crystal & symmetry & system & theory & remark & result & experiment \\
\hline
orthorhombic CaP$_{2}$SnSr & Cmc2$_{1}$ & - & PET-MAD-S 1.6 (machine-learned potential) & without LO-TO splitting & highest optical phonon frequency at Γ 281 cm⁻¹ & - \\
MnHg3Se4 & P-43m & - & N12 & - & formation energy from the elements -0.2 eV/atom & - \\
rhombohedral Cl$_{6}$In$_{2}$KLa & R3 & - & AM05 & - & average volume per atom 36 Å³/atom & - \\
ReTiSe4 & Cmmm & - & OFR2 & - & average volume per atom 21 Å³/atom & - \\
orthorhombic MgPbSeTe & Pmn2$_{1}$ & - & PET-OMat-S (machine-learned potential) & - & average volume per atom 32 Å³/atom & - \\
SnHg5S3TeSe2 & Cm & - & r2SCAN meta-GGA & - & mean distance between the mercury site and the 6 closest atoms 2.984 Å & - \\
trigonal Hf$_{2}$S$_{8}$TiV & P$\bar{3}$m1 & - & HSE06+D3(BJ) & - & magnetic moment 0.1 Bohr magnetons per atom & - \\
CoPd7 & Fm-3m & - & DFT (PBEsol) & - & average volume per atom 14 Å³/atom & - \\
tetragonal RuSiZr & P4/nmm & - & r2SCAN meta-GGA & - & density of states within about 0.2 eV of the Fermi energy 0.451 states/eV per atom; energy per atom referenced to the Pnma structure 133.7 meV atom⁻¹ & - \\
rhombohedral Cl$_{6}$Na$_{2}$Os & R$\bar{3}$ & under biaxial strain of -1% in the (0001) plane & optPBE-vdW & - & average volume per atom 24 Å³/atom & - \\
monoclinic NbP$_{2}$Si$_{2}$Ta & Pm & - & r2SCAN meta-GGA & doubtful: the cell's symmetry or starting geometry may have kept it from a lower structure & compression modulus 137 GPa & - \\
Fe2Al2Si & P-3m1 & - & HSE06 hybrid DFT & - & compression modulus 180 GPa & - \\
hexagonal AuBiCa & P6$_{3}$/mmc & - & AM05 & - & formation energy from the elements -0.6 eV/atom & - \\
rhombohedral COS & R3m & - & HSE06+D3 & - & computed minimum direct band gap 6.373 eV; hole effective mass (harmonic mean over directions) 4.125 mₑ; shear modulus (VRH average) 2.57 GPa; Young's modulus (Voigt–Reuss–Hill average) 6.59 GPa; single-crystal elastic constant C11 7.65 GPa; single-crystal elastic constant C12 3.54 GPa & - \\
WCuNi6 & P4/mmm & - & EAM (force field) & - & shear modulus (VRH average) 57.31 GPa; Young's modulus (Voigt–Reuss–Hill average) 155.8 GPa; single-crystal elastic constant C11 208.2 GPa; single-crystal elastic constant C12 189.2 GPa; single-crystal elastic constant C13 166.9 GPa; single-crystal elastic constant C33 205.8 GPa & - \\
trigonal Fe$_{2}$Hf$_{3}$Se$_{4}$Ti$_{3}$Zr$_{6}$ & P31m & at 1.5 GPa & r2SCAN+rVV10 & - & average volume per atom 18 Å³/atom & - \\
trigonal Co$_{2}$PdPt & P3m1 & fixed FeCo$_{2}$Pd cell & DFT (PBEsol) & - & density of states within about 0.2 eV of the Fermi energy 0.806 states/eV per atom; average electron speed at the Fermi level 4.062 10⁵ m/s; electron spin polarization in an energy window around E$_{F}$ -45.68 %; largest local spin magnetic moment μ$_{spin}$ 1.748 μB; orbital magnetic moment μ$_{L}$ of the most magnetic species 0.080 μB & - \\
famatinite-type Cu$_{3}$SbSe$_{4}$ & - & under biaxial strain of -2.25% in the (110) plane & PET-OMAD-S (machine-learned potential) & - & average volume per atom 22 Å³/atom & unstrained Cu3SbSe4 (I-42m): volume = 22.59 Å³/atom (diffraction) \\
orthorhombic SSn$_{3}$ & Pmm2 & - & HSEsol & - & computed E$_{gap}$ 0.0 eV & - \\
cubic Np & Im$\bar{3}$m & - & BEEF-vdW & - & average volume per atom 18 Å³/atom & Np (Pnma): volume = 19.22 Å³/atom (diffraction) \\
CuAu-type GaInP$_{2}$ & - & - & DFT (PBEsol) & - & compression modulus 75 GPa & - \\
cubic AlNiTi$_{6}$ & Pm$\bar{3}$ & under biaxial strain of +1% in the (001) plane & DFT (PBEsol) & - & average volume per atom 15 Å³/atom & - \\
orthorhombic HfN$_{4}$Sc$_{3}$ & Cmmm & uniaxial strain ε = -3% along [001] & r2SCAN meta-GGA & - & unit-cell parameter a 6.417 Å; b-axis length 9.059 Å; unit-cell parameter c 3.089 Å; mass density 6.832 g/cc; average distance from each atom to its closest neighbor 2.222 Å; minimum first-shell distance around N 2.206 Å & - \\
Hg2Mg3S4Se & R3m & on the lattice of Pb2Mg3S4Se & DFT (PBEsol) & doubtful: the gap is so narrow that the bands may be inverted & hole effective mass (harmonic mean over directions) 0.172 mₑ & - \\